According to optPBE-vdW, ordered Sn0.25Ge0.75Se0.75Te0.125S0.125 [Imm2] (remark: doubtful: it includes the strain energy of another functional's geometry) has a formation energy of -0.27 eV per atom. At the HSE level, AuBr2Cs [P4/nmm] shows a volume of 36.0 Å³ per atom. According to r²SCAN, As2BiLi12P [Imm2] (uniaxially strained by -3.6% along [010]) has an energy relative to the unstrained cell of 7.565 meV/atom and a uniaxial stress, positive in tension of -3.742 GPa. In experiments on NbNi3 (Pmmn), the volume is 12.32 Å³/atom (diffraction). At the GGA-PBEsol level, NbNi3 [P63/mmc] shows a volume of 11.9 Å³ per atom. At the LDA level, AuCu4Ag2In2 [C2/m] shows a density of states within about 0.2 eV of the Fermi level of 0.275 states/eV per atom. According to GGA-PBEsol, HfMoNb [P3m1] has a volume of 17.8 Å³ per atom. At the GGA-PBEsol level, Ga2HfO5 [Cmcm] shows a mean electron effective mass of 0.35 electron masses. At the r²SCAN level, Na4NpO5 [I4/m] (remark: doubtful) shows a bulk modulus of 56 GPa.